crystal & symmetry & case & experiment & functional & remark & result \\
\hline
BaAl$_{2}$Sn$_{3}$ & P6/mmm & - & - & PBEsol & doubtful: it relaxed to a cell whose proportions differ from the given one's by over 8% & E$_{form}$ -0.2 eV/atom \\
AgAlSnS$_{4}$ & I$\bar{4}$ & (001)-plane biaxial strain: +1.6% & - & TASK & - & calculated direct gap E$_{g}$,dir 2.823 eV \\
AgNi$_{2}$Ga & P4/mmm & - & - & HSEsol & - & V/N 12 Å³ per atom \\
K3LaBr6 & C2/m & - & - & r2SCAN & without LO-TO splitting & highest-frequency Γ mode without LO–TO splitting 165 cm⁻¹ \\
TaAgAl & Imma & - & - & optPBE-vdW & - & V/N 17 Å³ per atom \\
TaRhCo$_{4}$ & F$\bar{4}$3m & - & - & MACE-MPA-0 (machine-learned potential) & - & longitudinal sound velocity v$_{l}$ (polycrystalline) 5.647 km s⁻¹; isotropic aggregate V$_{S}$ 2.881 km s⁻¹; elastic Debye temperature θ$_{D}$ 414.3 K \\
L12 CrPd$_{3}$ & - & - & - & optB86b-vdW & - & net magnetization 0.0 Bohr magnetons per atom \\
YCuSe$_{2}$ & C2/m & - & - & PBEsol & - & calculated band gap 0.9 eV \\
HfCuIn & Immm & - & - & EV93 & - & DOS within ~0.2 eV of E$_{F}$ 0.714 states/eV per atom \\
α-AuO$_{2}$F$_{6}$ & - & - & - & SCAN+rVV10 & - & net magnetization 0.1 Bohr magnetons per atom \\
Ta8SiGe3 & P422 & - & - & HSE06 & - & elastic tensor component C$_{33}$ 306.9 GPa; elastic tensor component C$_{44}$ 138.6 GPa; polycrystalline Poisson's ratio ν (Hill average) 0.288; longitudinal sound velocity v$_{l}$ (polycrystalline) 5.102 km s⁻¹; isotropic aggregate V$_{S}$ 2.783 km s⁻¹; elastic Debye temperature θ$_{D}$ 362.8 K \\
CGe$_{2}$Pb$_{2}$Si$_{3}$ & C2 & - & - & PET-MAD-S 1.6 (machine-learned potential) & - & Hill-averaged shear modulus G$_{H}$ 41.09 GPa; E$_{VRH}$ 104.3 GPa; Γ-point frequency of the computational cell's topmost phonon branch 766.1 cm⁻¹; excess enthalpy over a mechanical mixture of I$\bar{4}$2m CGe$_{2}$Si$_{5}$ and I$\bar{4}$2m CGe$_{2}$Pb$_{5}$ 90.86 meV per atom; polycrystalline Poisson's ratio ν (Hill average) 0.269; longitudinal sound velocity v$_{l}$ (polycrystalline) 4.579 km s⁻¹ \\
VInSbF$_{6}$ & P3 & under biaxial strain of +2% in the (0001) plane, other dimensions fixed & - & LDA+U & - & largest on-site spin moment 2.618 μ_B \\
Ra$_{3}$Sr$_{3}$S$_{5}$O & Cm & - & - & LDA & - & m$_{h}$* (harmonic average over directions) 0.614 m₀ \\
Ga$_{6}$P$_{3}$Sb$_{2}$As & Cm & - & - & r2SCAN+rVV10 & - & V/N 23 Å³ per atom \\
BaSrTiS4 & P21/m & - & - & HSE06 & - & V/N 27 Å³ per atom \\
ordered Hg$_{0.125}$Zn$_{0.875}$S$_{0.875}$Se$_{0.125}$ & P3m1 & - & - & PBEsol & - & E$_{form}$ -0.7 eV/atom \\
Ru$_{2}$IrAg & Pmmm & - & - & rev-vdW-DF2 & - & DOS within ~0.2 eV of E$_{F}$ 1.173 states/eV per atom; average Fermi velocity 3.431 10⁵ m/s \\
ordered Mg$_{3}$In$_{0.5}$Al$_{0.5}$ & Amm2 & - & - & HSE06 & - & bulk modulus B 42 GPa \\
CoPd$_{8}$ & I4/mmm & - & - & r2SCAN & - & elastic tensor component C$_{13}$ 153.2 GPa; elastic tensor component C$_{33}$ 229.3 GPa; elastic tensor component C$_{44}$ 86.16 GPa; largest on-site spin moment 2.410 μ_B; polycrystalline Poisson's ratio ν (Hill average) 0.346; longitudinal sound velocity v$_{l}$ (polycrystalline) 4.779 km s⁻¹ \\
CaV$_{2}$Ga$_{4}$ & I4/mmm & - & - & r2SCAN & - & calculated band gap 0.0 eV \\
In$_{3}$AlAs$_{3}$Bi & R3m & - & - & r2SCAN & metallic, and in good metals electrons carry most of the heat; the lattice part leaves out scattering by electrons, so may be too high & wavenumber of the lowest-lying optical phonon at the Brillouin zone centre (negative if imaginary) 25.17 cm⁻¹; mean phonon thermal conductivity κ$_{ph}$ at a temperature of 300 K 2.828 W/m-K; lattice thermal conductivity κ$_{⊥}$ (normal to c) at 300 K 3.689 W/m-K; directionally averaged lattice thermal conductivity at 300 K without isotope scattering 2.830 W/m-K \\
BaIn$_{2}$TeSe$_{3}$ & C2 & (100)-plane biaxial strain: -2% & - & r2SCAN & - & longest Ba bond length in the first coordination shell 3.576 angstrom; out-of-plane strain ε$_{⊥}$ for the (100) orientation 1.256 % \\
TaPt$_{2}$SSe$_{5}$ & P3m1 & at p = 2 GPa & - & HISS+SOC & - & calculated band gap 0.0 eV \\
tetragonal Ag$_{2}$CdI$_{4}$ & I$\bar{4}$2m & (100)-plane biaxial strain: -2.4% & - & HISS & - & calculated band gap 3.3 eV \\
Nb$_{2}$GaC MAX phase & P6$_{3}$/mmc & (11$\bar{2}$0)-plane biaxial strain: +1.2% & - & PBEsol & - & V/N 14 Å³ per atom \\
Li$_{2}$HfCl$_{6}$ & P$\bar{3}$1m & - & - & rVV10 & - & V/N 22 Å³ per atom \\
BiSbAlS4Cl & Cm & on the lattice of BiSbAlS4Br & - & r2SCAN+D3(BJ) & without LO-TO splitting & highest-frequency Γ mode without LO–TO splitting 362 cm⁻¹ \\
KRuF$_{6}$ & R$\bar{3}$ & - & - & HSE06 & - & net magnetization 0.4 Bohr magnetons per atom \\
Ruddlesden-Popper Sr$_{2}$TiO$_{4}$ & - & +2.25% [001]/[110] shear strain & unstrained Sr2TiO4 (I4/mmm): band gap 3.52 eV (powder, 295 K, diffuse reflectance) & WC & - & calculated band gap 2.0 eV \\
LuHAt$_{2}$ & P6$_{3}$/mmc & - & - & rVV10 & - & V/N 28 Å³ per atom \\
InBSb$_{2}$ & P$\bar{4}$m2 & +1.6% strain along the [001] axis, no transverse cell relaxation & - & PBEsol & doubtful & bulk resistivity at room temperature 74 μΩ·cm \\